Calculated properties

## trigonal InVCSn (P3m1), at 1.5 GPa
MACE-MPA-0 (machine-learned potential) results
V/N: 19 Å³ per atom

## K5LiS6 (Amm2)
SevenNet-0+D3(BJ) (machine-learned potential) results
remark: doubtful: it relaxed to a cell whose proportions differ from the given one's by over 8%
formation energy: -1.0 eV per atom

## triclinic Zr₇As₄O₈ (P1̄)
DFT-PBE results
formation energy: -2.3 eV per atom

## hexagonal Li₂ZnTaO₄ (P6̄m2)
PET-OMat-S (machine-learned potential) results
Voigt–Reuss–Hill shear modulus: 53.81 GPa
VRH-averaged elastic modulus E: 140.3 GPa
single-crystal elastic constant C11: 210.8 GPa
single-crystal elastic constant C12: 135.6 GPa
single-crystal elastic constant C13: 58.61 GPa
single-crystal elastic constant C33: 174.3 GPa

## orthorhombic ScFePd (Imma)
MACE-MPA-0 (machine-learned potential) results
Voigt–Reuss–Hill shear modulus: 39.78 GPa
VRH-averaged elastic modulus E: 105.0 GPa
ν_VRH: 0.320
longitudinal sound speed in the polycrystalline material: 4.606 km s⁻¹
polycrystalline transverse sound velocity: 2.370 km s⁻¹
Debye temperature derived from elastic moduli: 312.3 K

## CaF2-type PtAl₂
DFT-PBEsol results
formation energy: -0.9 eV per atom
experimental value: formation enthalpy -252 kJ/mol (quoted from the de Boer and Pretorius compilations)

## cubic CoSbS (P2₁3), -1.5% uniaxial strain along [001]
DFT-PBE results
V/N: 16 Å³ per atom
experimental value: unstrained CoSbS (Pmn21): volume 17.15 Å³/atom (diffraction)

## LaGa2N3 (P-3m1)
DFT-PBE results
remark: doubtful: so small a gap may close between the k-points
computed electronic band gap: 0.0 eV

## tetragonal CdZn₂O₃ (I4̄m2), +0.75% biaxial strain in the (001) plane
DFT-PBEsol results
remark: without LO-TO splitting
highest Γ-point phonon frequency: 504 cm⁻¹

## TiSiTaC3 (C2221)
DFT-PBE results
V/N: 13 Å³ per atom

## rhombohedral NaAlSSe (R3m)
PET-MAD-S 1.6 (machine-learned potential) results
V/N: 26 Å³ per atom

## monoclinic ScAl₃N₄ (Cm), +1% biaxial strain in the (100) plane
DFT (r2SCAN) results
hole effective mass mh* harmonically averaged over directions: 2.463 m₀
elastic strain energy: 2.263 meV per atom
average in-plane stress (tensile positive): 3.276 GPa

## TaNbCN (R3m)
DFT (r2SCAN) results
remark: doubtful: it includes the strain energy of another functional's geometry
formation energy: -1.0 eV per atom

## hexagonal YSi₂
revTPSS results
V/N: 19 Å³ per atom
experimental value: volume 17.71 Å³/atom (diffraction)

## trigonal CdHgZn₂S₄ (P3m1), P3m1 order with 40% unlike pairs
DFT-PBE results
remark: doubtful: it includes the strain energy of another functional's geometry
energy relative to the P3m1 ordering with 20% unlike pairs: 0.497 meV per atom

## quadruple perovskite CaCu₃Ru₄O₁₂
DFT-PBE results
magnetic moment: 0.2 μ_B/atom

## rhombohedral InAl₃O₆ (R3̄), R-3 order with 50% unlike pairs
MACE-MPA-0 (machine-learned potential) results
V/N: 10 Å³ per atom

## cubic CaHfO₃
PBE0 results
computed minimum direct band gap: 6.475 eV

## hexagonal Ni₇Si₄ (P6̄m2), -0.5% biaxial strain in the (0001) plane
DFT-PBEsol results
electronic density of states near the Fermi level (within about 0.4 eV): 0.472 states/eV per atom
elastic strain energy: 0.946 meV per atom
average in-plane stress (tensile positive): -2.481 GPa

## Hf2TiVSe8 (Pm)
DFT-PBE results
mass per unit volume: 5.867 g cm⁻³
⟨dNN⟩: 2.480 Å
unit cell dimension a: 5.286 Å
lattice parameter b: 5.178 Å
c: 11.25 Å
β (conventional cell): 90.04 °

## anhydrite II (CaSO₄), -1.5% biaxial strain in the (010) plane
DFT-PBEsol results
remark: without LO-TO splitting
highest Γ-point phonon frequency: 1113 cm⁻¹
experimental value: unstrained CaSO4 (Cmcm): highest zone-centre phonon 1160 cm⁻¹ (Raman)

## CdCl2-type NiCl₂
r2SCAN+rVV10 results
maximum spin magnetic moment on a single atom: 1.563 μ_B
experimental value: ordered moment 2.11 μB (for Ni)

## hexagonal BaInBi (P6₃/mmc)
PBEsol+D3(BJ) results
computed electronic band gap: 0.0 eV

## tetragonal RuFe₂Ni (P4/mmm), +1% uniaxial strain along [001]
DFT-PBEsol results
average lateral strain: -0.335 %

## tetragonal MnGaGe (P4/nmm), +1% biaxial strain in the (100) plane
DFT-PBE results
c: 5.932 Å
mass per unit volume: 7.093 g cm⁻³
⟨dNN⟩: 2.539 Å
min. Ge–1NN distance: 2.529 Å
longest Ge–neighbour distance in the first coordination sphere: 2.793 Å
out-of-plane strain ε⊥ for the (100) orientation: -0.830 %
experimental value: unstrained MnGaGe (P4/nmm): a = 3.966, c = 5.885 Å

## InGaS2, sheet
HSEsol results
remark: doubtful
electron affinity (EA): 4.1 eV

## orthorhombic Co₃NiSi₈ (Pmmm)
DFT-PBE results
remark: doubtful: the average over energy may be far from the value at the Fermi level itself, and can even change the other way
electronic density of states near the Fermi level (within about 0.4 eV): 0.264 states/eV per atom

## tetragonal WPt₃ (I4/mmm), -2.25% biaxial strain in the (001) plane
DFT-PBE results
remark: without LO-TO splitting
highest Γ-point phonon frequency: 199 cm⁻¹

## In3GaTeSe3 (P3m1)
hybrid DFT (HSE06) results
computed electronic band gap: 0.8 eV

## orthorhombic SrCaPb₂O₆ (Imm2)
DFT-PBE results
V/N: 15 Å³ per atom

## beta-cristobalite SiO₂ (I4̄2d), +0.5% biaxial strain in the (001) plane
non-SCC DFTB (tight binding) results
elastic strain energy: 0.085 meV per atom
average in-plane stress (tensile positive): 0.195 GPa

## tetragonal Mg₄ZnO₅ (I4/m), +2% biaxial strain in the (001) plane
HSE06@PBE results
computed electronic band gap: 5.0 eV